Computed values

InAl$_3$P$_3$As [C2] by DD-PBE0 -> calculated width of the largest electronic gap close to E$_F$ 1.588 eV, calculated gap between the highest occupied and lowest unoccupied levels 1.588 eV
Ba2Sc2O5 [Pbam], Sr substituting for Ba, 1 in 8 by r2SCAN+rVV10 -> calculated width of the largest electronic gap close to E$_F$ 3.108 eV, calculated gap between the highest occupied and lowest unoccupied levels 3.108 eV
spinel nickel germanate, Al$_{Ni}$ center, 1-in-8 replacement by HISS (remark: doubtful: the moment doesn't fit the electron count, so bands are partly filled on this k-mesh) -> calculated width of the largest electronic gap close to E$_F$ 4.501 eV, calculated gap between the highest occupied and lowest unoccupied levels 0.000 eV, total magnetic moment per cell 13.25 μB, largest atomic spin magnetic moment 1.752 μB
rhombohedral Ba$_2$BiTaO$_6$, As$_{Ta}$ center, 1-in-4 replacement by HISS -> calculated width of the largest electronic gap close to E$_F$ 2.183 eV, calculated gap between the highest occupied and lowest unoccupied levels 2.183 eV [lab value: Ba2BiTaO6 (R-3): band gap = 3.2 eV (film, 40 nm, optical absorption)]
Ba$_2$MnO$_3$ [C2/c], F$_{O}$ center (site 2 of 4), 1-in-12 replacement by hybrid DFT (HSE06) (remark: not the ground state) -> calculated width of the largest electronic gap close to E$_F$ 1.291 eV, calculated gap between the highest occupied and lowest unoccupied levels 1.291 eV, total magnetic moment per cell 19 μB, largest atomic spin magnetic moment 4.119 μB
Ba$_2$HfTe$_4$ [P2$_1$/m], V$_{Ba}^{0}$ center (site 1 of 2), 28-atom supercell by DFT (r2SCAN) -> calculated width of the largest electronic gap close to E$_F$ 1.942 eV, calculated gap between the highest occupied and lowest unoccupied levels 0.000 eV
ScSbSe$_2$Te [P1], Mg$_{Sb}$ center (next to 6 Se), 1-in-6 replacement by HSE06+D3(BJ) -> calculated width of the largest electronic gap close to E$_F$ 0.520 eV, calculated gap between the highest occupied and lowest unoccupied levels 0.000 eV
In$_2$GaAl$_3$P$_6$ [Pm] by rev-vdW-DF2 -> calculated width of the largest electronic gap close to E$_F$ 1.486 eV, calculated gap between the highest occupied and lowest unoccupied levels 1.486 eV